First-principles data

Ni2GaAl2 (P3m1) by DFT-PBEsol → density of states within about 0.2 eV of the Fermi level 0.269 states/eV per atom, shear modulus (Hill average) 89.92 GPa, Young's modulus (Hill average) 223.2 GPa, elastic constant C11 258.4 GPa, elastic constant C12 93.46 GPa, elastic constant C13 68.44 GPa
MoP (P-6m2), (11-20) surface, 9.6 Å film by DFT-PBEsol → density of states within about 0.2 eV of the Fermi level 0.899 states/eV per atom
GeSb2Se4 (R3m) by rev-vdW-DF2 → calculated band gap 0.2 eV
PdNiSi2 (Pmn21), (100) slab, film thickness 8.5 Å by DFT (r2SCAN) → work function 4.8 eV
In6Se5S (Cm), freestanding sheet, 1 monolayer by LAK → calculated smallest direct gap 2.499 eV
RbHg2 (Imma), (100) slab, film thickness 10.6 Å by DFT (r2SCAN) → density of states within about 0.2 eV of the Fermi level 0.532 states/eV per atom
PAsO4 (Pnma), freestanding sheet, layer count 2 by GLLB-SC → calculated band gap 7.7 eV
MgZnO2 (R3m), (11-20) surface, 8.2 Å film by DFT-PBE → surface energy 1.1 J/m2
MnP-type IrSi (Pnma), (100) surface, 16.7 Å film by r2SCAN+SOC → density of states within about 0.2 eV of the Fermi level 0.526 states/eV per atom
Si4GeC3 (P-43m) by DFT-PBEsol → transverse speed of sound in a polycrystal 5.407 km/s, elastic Debye temperature 766.3 K
CsRbLiInCl6 (F-43m) by DFT (LDA) → mean electronic relative permittivity 3.207, long-wavelength refractive index (mean over directions) 1.791, birefringence (extraordinary less ordinary index) 0.000
MoSi2C3 (P3m1), neutral Va_Si defect (site 2 of 2), 24-atom host supercell by DFT-PBE → density of states within about 0.4 eV of the Fermi level 0.313 states/eV per atom
niobium oxide diiodide (P1), neutral Va_Nb defect, 32 atoms per supercell, pure elements as reference by MACE-MPA-0+D3(BJ) (machine-learned potential) → formation energy 4.0 eV
Sn2ZrPtS4Se4, freestanding sheet by PET-OMAD-S (machine-learned potential) (remark: doubtful: the cell and its end members may not have kept one structure) → energy of mixing from SnPtS2Se2 and SnZrS2Se2 as such sheets 34.35 meV/atom
Sr2HfRuO6 (I4/m), Cl_O defect (6-fold site), dopant: Cl, 8.33% by DFT-PBEsol (remark: doubtful: the cells may differ in a second way, such as a distortion that only some of them made, so their differences needn't come from the stated change) → lattice constant a 5.674 Å, lattice constant c 8.298 Å, change in volume per atom 5.363 %
CuPt-ordered GaAlAs2 (R3m), (11-20) surface, 12.1 Å film by DFT-PBEsol → mean distance to the nearest neighbour 2.448 Å, distance between the film's outermost nuclei 10.55 Å, shortest distance between two atoms 2.429 Å
CsCrAsPTe7 (P1) by PW91 (remark: doubtful: it includes the strain energy of another functional's geometry) → formation energy -0.2 eV/atom
MgAg2 (Fd-3m) by DFT (LDA) → volume 18 Å³/atom
hexagonal sodium bismuthide (P63/mmc), neutral Va_Na defect, supercell size: 24 atoms, chemical potential limit: Bi-rich by DFT (LDA) (remark: doubtful: it includes the strain energy of another functional's geometry) → formation energy 0.5 eV
NaCl-type indium(III) phosphide, (001) slab, film thickness 8.3 Å by DFT-PBE → mean distance to the nearest neighbour 2.729 Å, distance between the film's outermost nuclei 5.586 Å, shortest distance between two atoms 2.689 Å
lead(II) sulfide (P63mc), (11-20) slab, film thickness 8.2 Å by revPBE → electron affinity 3.3 eV [expt.: PbS (Fm-3m): electron affinity 4.6 eV (300 K)]
Th2Cu (I4/mcm), neutral Cu_Th defect, supercell size: 24 atoms, chemical potential limit: Th-rich by DFT-PBEsol → formation energy 1.8 eV
ordered PdGe0.5Si0.5 (Pmc21) by DFT (LDA) (remark: doubtful) → density of states within about 0.2 eV of the Fermi level 0.251 states/eV per atom
NaCl-type lithium hydride by SevenNet-0 (machine-learned potential) → volume 8 Å³/atom [expt.: volume 8.45 Å³/atom (diffraction)]